DFT results

[GGA-PBE] Cs2GeF6 (Fm-3m, No. 225): ρ_calc = 3.885 g/cc, avg. NN distance rNN = 2.160 Å, unit-cell parameter a = 9.179 Å, average distance from Cs to its 12 nearest neighbors = 3.277 Å [experimental value: density = 4.1 g/cm³ (298 K), a = 9 Å (Debye-Scherrer X-ray powder diffraction)]
[DFT-LDA] Ta2NbWO8 (Pmmm, No. 47): calculated bandgap = 0.0 eV